At the DFT-LDA level, a two-dimensional crystal of CrOBr shows a max. atomic spin moment m_s of 2.770 Bohr magnetons.
At the r2SCAN meta-GGA level, Ni3Fe [I4/mmm] shows a density of states within about 0.4 eV of the Fermi energy of 0.767 states/eV per atom, a near-E_F spin polarization of -63.39 % and a max. atomic spin moment m_s of 3.148 Bohr magnetons. When Ni3Fe (Pm-3m) is measured, the ordered moment is 2.97 μB (for Fe, neutron diffraction).
According to optB86b-vdW, the (100) surface of NaN3 [C2/m] (8.9 Å film) has an IP of 5.65 eV.
According to PET-OMAD-S (machine-learned potential), TiW3 [No. 65] has a formation energy of -0.02 eV per atom.
According to DFT (PBE), the (010) Ga3PSb2 surface [No. 44] (12.7 Å slab) has a surface energy γ of 0.44 J/m².
According to PET-OMat-S (machine-learned potential), the (110) TiNiCuZn surface [No. 99] (4.3 Å slab) has a surface energy γ of 1.35 J/m².
According to GW (G0W0 from PBE), Ba2ZrTiO6 [No. 225] has a theoretical band gap of 3.73 eV. In experiments on Ba2ZrTiO6 (alloy, Pm-3m), the band gap is 3.3 eV (diffuse reflectance).
At the DFT (PBE) level, AlGa2Nb3N8 [No. 6] shows an average distance from Ga to its 4 nearest neighbors of 1.967 Å and an average distance from Al to its 4 nearest neighbors of 1.900 Å.
At the r2SCAN+rVV10 level, SnGe2Si3C6 [P-62m] (remark: doubtful: the cell and its end members may not have kept one structure) shows a mixing energy relative to GeSiC2 and SnSiC2 in the P-6m2 structure of -31.69 meV atom⁻¹.
According to DFT (PBE), the (100) CoCuSi2 surface [No. 31] (10.2 Å slab) (remark: doubtful: it includes the strain energy of another functional's geometry) has a surface energy γ of 1.71 J/m².
According to PBE+D3, the (10-10) AlN surface (10.8 Å slab) has a theoretical band gap of 2.64 eV. In experiments on bulk AlN (2H, P63mc), the band gap is 6.2 eV (300 K).
According to r2SCAN meta-GGA, a two-dimensional crystal of CrSe2 has a magnetization M of 0.74 Bohr magnetons per atom.
At the PBE+D3(BJ) level, Bi4I3Br [No. 8] shows a formation energy of -0.53 eV per atom.
According to DFT (PBE), CdHgTe2 [Pmn21] (remark: doubtful: so small a gap may close between the k-points) has a theoretical band gap of 0.04 eV.
According to DFT-LDA, the (11-20) surface of CuPt-ordered InGaSb2 [R3m] (8.9 Å film) has a conduction band minimum below the vacuum level of 4.12 eV.
According to rev-vdW-DF2, a Pb dopant on a Ge site in ThNi2Ge2 [No. 139] (biaxially strained by +0.75% in the ordered crystal's own (001) plane, 1 out of 10) has a density of states within about 0.4 eV of the Fermi energy of 0.592 states/eV per atom.